Computed values

crystal & symmetry & case & theory & remark & result & measured \\
\hline
hexagonal WSi$_{2}$ & - & (10-10) in-plane biaxial strain of +1% & DFT (PBEsol) & - & volume 13.5 Å³/atom & unstrained WSi2 (I4/mmm): volume 13.48 Å³/atom (diffraction) \\
AgRuW$_{2}$ & Cmmm, no. 65 & - & HISS & doubtful & mean Fermi velocity 6.594 10⁵ m/s & - \\
Cu$_{2}$La$_{6}$SiGeSe$_{14}$ & P3, no. 143 & - & HISS+SOC & - & theoretical band gap 2.47 eV & - \\
Sc$_{2}$S$_{2}$Te & Immm, no. 71 & - & r2SCAN meta-GGA & - & lattice constant a 3.914 Å; lattice constant b 5.092 Å; lattice constant c 12.63 Å; density 3.715 g/cm³; mean distance to the nearest neighbour 2.637 Å & - \\